First-principles data

Within HISS, a 2D form of Ga8Te3Se5 (Cm) (1 layer) is found to have a calculated smallest direct gap of 2.686 eV.
a ZrO2(010) slab (C2/m) (16.3 Å film) was studied in HISS+SOC, where its calculated smallest direct gap equals 6.205 eV. Experimentally, bulk ZrO2 (monoclinic, P21/c) has a smallest direct gap of 5.3 eV (electron energy loss spectroscopy).
Within HSE12, the (001) surface of tetragonal YNbO4 (I41/a) (8.2 Å film) is found to have a calculated smallest direct gap of 5.995 eV. In experiments on bulk YNbO4 (C2/c), the band gap is 4.4 eV (transmittance).
Within HISS+SOC, a Tl4HgS2(100) slab (P-1) (11.6 Å film) is found to have a calculated smallest direct gap of 1.774 eV.
a CdSrBaAs2(100) slab (Cmc21) (9.0 Å film) was studied in PBEsol+D3(BJ), where its calculated smallest direct gap equals 0.686 eV.
Within HSE06, a Hg3BeTe4(100) slab (I-42m) (9.4 Å film) is found to have a calculated smallest direct gap of 1.432 eV.
Within HSE06, AlNaH4 (I41/a) is found to have a calculated smallest direct gap of 5.962 eV.
a NiSiSe(010) slab (Pca21) (11.4 Å film) was studied in HSE06, where its calculated smallest direct gap equals 0.893 eV.